wurtzite indium arsenide (space group P63mc, No. 186) | PET-OMAD-S (machine-learned potential) (remark: without LO-TO splitting) | highest Γ-point phonon frequency 209 1/cm [measured: InAs (P63mc): highest zone-centre phonon = 217.2 cm⁻¹ (nanostructure, 78 K, Raman scattering)]
KBa4P3O (space group I4/mcm, No. 140) | r²SCAN+D3(BJ)-ATM | isotropic shear modulus μ (Hill approximation) 20.97 GPa | Young's modulus (Voigt–Reuss–Hill average) 52.52 GPa | elastic stiffness coefficient c11 66.39 GPa | elastic stiffness coefficient c12 15.43 GPa | elastic stiffness coefficient c13 20.89 GPa
ZrW3Si4 (space group Cmc21, No. 36) | r2SCAN | V/N 14.9 Å3/atom
lithium niobate (space group P4mm, No. 99), [001], [110] shear strain component = +1.12% | HSE06@PBE | calculated bandgap energy 3.83 eV [measured: unstrained LiNbO3 (R3c): optical gap = 3.8 eV (single crystal, approximate, absorption edge at 330 nm)]